Calculated properties

Within GGA-PBEsol, a (10-10)-oriented NiAs-type nickel monotelluride surface (P63/mmc) (film thickness 13.8 Å) is found to have a density of states within about 0.2 eV of the Fermi level of 0.615 states/eV per atom.
vacancy-ordered double perovskite cesium hexachloroplatinate(IV) was studied in HSE, where its calculated band gap equals 3.44 eV. Measurements on Cs2PtCl6 (Fm-3m) find an optical gap of 2.16 eV (powder).
a (010)-oriented monoclinic ordered Ga0.5Al0.5Sb surface (Cm) (film thickness 11.0 Å) was studied in GGA-PBE, where its density of states within about 0.2 eV of the Fermi level equals 0.282 states/eV per atom.
a (0001)-oriented hexagonal intermetallic CdIn3 surface (P63/mmc) (film thickness 8.1 Å) was studied in GGA-PBEsol, where its surface energy equals 0.42 J/m².